{"formula": "trigonal Sr3Al3Ge2TaO14", "sg": "P321", "case": "cell parameters taken from Sr3Ga3Ge2TaO14", "xc": "HSE06+BSE", "exciton binding energy (lowest direct state) [eV]": 1.076, "energy of the first bright exciton [eV]": 4.681, "n_BSE(589 nm)": 1.873}
{"formula": "monoclinic ScY5Sb6", "sg": "C2/m", "xc": "DFT-PBEsol", "volume per atom [Å^3/atom]": 28.0}
{"formula": "tetragonal ZnCe3N", "sg": "P4/mmm", "xc": "DFT-PBEsol", "volume per atom [Å^3/atom]": 20.3}
{"formula": "BaP2O4H4", "sg": "Ccce", "case": "-0.5% uniaxial strain along [001]", "xc": "DFT (LDA)", "theoretical electronic band gap [eV]": 4.66}
{"formula": "Ta2B", "sg": "I4/mcm", "case": "+1.5% uniaxial strain along [100]", "xc": "vdW-DF-cx", "D(E) averaged from about 0.2 eV below to about 0.2 eV above EF [states/eV per atom]": 0.475}
{"formula": "Ca3FeRuO8", "sg": "R3m", "xc": "PET-OMat-S (machine-learned potential)", "remark": "without LO-TO splitting", "highest phonon wavenumber at q = 0 (without LO–TO splitting) [cm^-1]": 853}
{"formula": "trigonal Ni9Pt2Co", "sg": "P-3m1", "xc": "EAM (force field)", "volume per atom [Å^3/atom]": 11.2}
{"formula": "tetragonal La4O3", "sg": "I4/mmm", "case": "(001) biaxial strain, ε = +1%", "xc": "DFT-HSE06", "theoretical electronic band gap [eV]": 0.00}
{"formula": "antiferrodistortive STO", "case": "pressurized to 3 GPa", "xc": "DFT-HSE06", "effective mass of electrons [mₑ]": 0.57, "measured": "SrTiO3 (I4/mcm) at ambient pressure: electron mass = 1.5 m_e (single crystal, quantum oscillations)"}
{"formula": "orthorhombic InAg7", "sg": "Fmmm", "xc": "TPSS", "D(E) averaged from about 0.2 eV below to about 0.2 eV above EF [states/eV per atom]": 0.285}
{"formula": "tetragonal AgSr5", "sg": "P4/mmm", "case": "(100) biaxial strain, ε = +2%", "xc": "DFT (LDA)", "D(E) averaged from about 0.2 eV below to about 0.2 eV above EF [states/eV per atom]": 1.112, "mean in-plane stress (negative in compression) [GPa]": 1.081}
{"formula": "Co4Cu", "sg": "R-3m", "xc": "PBEsol+DMFT", "largest screened d-shell local moment in the paramagnetic phase [Bohr magnetons]": 0.723, "largest instantaneous d-shell moment m_inst [Bohr magnetons]": 1.590, "quasiparticle mass renormalisation": 2.095}
{"formula": "monoclinic Li3YLa2O6", "sg": "C2/m", "xc": "SevenNet-l3i5 (machine-learned potential)", "K0 [GPa]": 87}
{"formula": "monoclinic SrP", "sg": "C2/m", "xc": "DFT (LDA)", "theoretical electronic band gap [eV]": 0.00}
{"formula": "tetragonal NiMnZr6", "sg": "I4/mmm", "xc": "DFT-PBEsol", "theoretical electronic band gap [eV]": 0.00}
{"formula": "tetragonal Ni4EuSb2", "sg": "I4/mcm", "xc": "DFT-r2SCAN", "volume per atom [Å^3/atom]": 16.5}
{"formula": "K2H4CoTe2O10", "sg": "P-1", "xc": "DFT-PBEsol", "remark": "doubtful", "onset energy of strong light absorption (abs. coeff. 10/μm) [eV]": 0.907, "optical reflectivity at a wavelength of 589 nm [%]": 6.015, "index of refraction at 589 nm": 1.570, "optical constant k at λ = 193 nm": 0.551}
{"formula": "monoclinic Ta2Sn2O7", "sg": "C2/m", "case": "(001) biaxial strain, ε = +3%", "xc": "DFT-HSE06", "theoretical Eg^dir [eV]": 2.911}
{"formula": "orthorhombic Cu5AuAg2", "sg": "Immm", "xc": "DFT-r2SCAN", "formation enthalpy [eV/atom]": 0.05}
{"formula": "monoclinic PdPt2IrSi4", "sg": "Pm", "case": "biaxially strained by +2% in the (010) plane, cell otherwise fixed", "xc": "WC", "D(E) averaged from about 0.2 eV below to about 0.2 eV above EF [states/eV per atom]": 0.246}
{"formula": "tetragonal La2Sb", "sg": "I4/mmm", "case": "(001) biaxial strain, ε = +3.6%", "xc": "DFT-r2SCAN", "lattice parameter a [angstrom]": 4.822, "c lattice constant [angstrom]": 17.86, "crystallographic density Dx [g/cc]": 6.389, "avg. NN distance rNN [angstrom]": 3.340, "d_min(Sb–first shell) [angstrom]": 3.306, "longest center-to-vertex distance in the Sb coordination polyhedron [angstrom]": 3.482, "measured": "unstrained La2Sb (I4/mmm): a = 4.626, c = 18.06 Å (powder, 298 K, X-ray diffraction), density = 6.87 g/cm³ (298 K, X-ray density)"}
{"formula": "trigonal Fe2RuBi3O9", "sg": "P-3m1", "xc": "SevenNet-l3i5 (machine-learned potential)", "wavenumber of the lowest-lying optical phonon at the Brillouin zone centre (negative if imaginary) [cm^-1]": -187.0}
{"formula": "Fe2Pt5Zn", "sg": "I4/mmm", "xc": "MACE-MPA-0 (machine-learned potential)", "GH [GPa]": 73.82, "Hill-averaged Young's modulus [GPa]": 198.1, "elastic stiffness c11 [GPa]": 266.9, "elastic stiffness c12 [GPa]": 173.2, "elastic stiffness c13 [GPa]": 179.3, "elastic stiffness c33 [GPa]": 285.5}
{"formula": "tetragonal Ni5Pt3", "sg": "P4/mmm", "xc": "DFT-PBEsol", "volume per atom [Å^3/atom]": 12.3}
{"formula": "cubic La3MgO", "sg": "Pm-3m", "case": "pressurized to 0.5 GPa", "xc": "DFT-r2SCAN", "lattice parameter a [angstrom]": 5.108, "crystallographic density Dx [g/cc]": 5.693, "avg. NN distance rNN [angstrom]": 2.766, "d_min(O–first shell) [angstrom]": 2.554, "longest center-to-vertex distance in the O coordination polyhedron [angstrom]": 2.554, "relative volume change [%]": -0.844}
{"formula": "tetragonal HfSnSe4", "sg": "P-42c", "xc": "DFT-r2SCAN", "crystallographic density Dx [g/cc]": 5.307, "avg. NN distance rNN [angstrom]": 2.525, "lattice parameter a [angstrom]": 5.959, "c lattice constant [angstrom]": 10.80, "avg. NN distance at the Hf site (4 neighbors) [angstrom]": 2.520}
{"formula": "monoclinic V2CaSrO7", "sg": "C2", "xc": "PET-OMAD-S (machine-learned potential)", "GH [GPa]": 25.50, "Hill-averaged Young's modulus [GPa]": 68.01, "Voigt-Reuss-Hill Poisson ratio ν_VRH": 0.334, "aggregate compressional wave velocity VP [km/s]": 5.506, "polycrystalline transverse sound velocity [km/s]": 2.752, "Debye characteristic temperature from elastic data [K]": 370.1}
{"formula": "hexagonal manganese diboride", "sg": "P6/mmm", "case": "uniaxial strain ε = +1.2% along [0001]", "xc": "rVV10+SOC", "D(E) averaged from about 0.4 eV below to about 0.4 eV above EF [states/eV per atom]": 0.285, "largest local magnetic moment (spin contribution) [Bohr magnetons]": 2.142, "highest atom-resolved orbital moment mL in absolute value [Bohr magnetons]": 0.007, "measured": "unstrained MnB2 (P6/mmm): ordered moment = 2.6 μB (powder, for Mn, neutron diffraction)"}
{"formula": "triclinic ordered Mg0.5Zn0.5S", "sg": "P1", "case": "P1-ordered", "xc": "DFT-PBEsol", "formation enthalpy [eV/atom]": -1.10}
{"formula": "tetragonal Al5N2P2Sb", "sg": "I-4m2", "xc": "vdW-DF3-opt1", "D(E) averaged from about 0.2 eV below to about 0.2 eV above EF [states/eV per atom]": 0.159}
{"formula": "tetragonal Cu3Cr", "sg": "I4/mmm", "xc": "SevenNet-l3i5 (machine-learned potential)", "remark": "not the ground state", "formation enthalpy [eV/atom]": 0.21}
{"formula": "monoclinic PtCo3Ge4", "sg": "C2/m", "case": "cell parameters taken from Co3NiGe4", "xc": "DFT-r2SCAN", "D(E) averaged from about 0.2 eV below to about 0.2 eV above EF [states/eV per atom]": 0.390, "GH [GPa]": 89.57, "Hill-averaged Young's modulus [GPa]": 235.4, "Voigt-Reuss-Hill Poisson ratio ν_VRH": 0.314, "aggregate compressional wave velocity VP [km/s]": 5.596, "polycrystalline transverse sound velocity [km/s]": 2.913}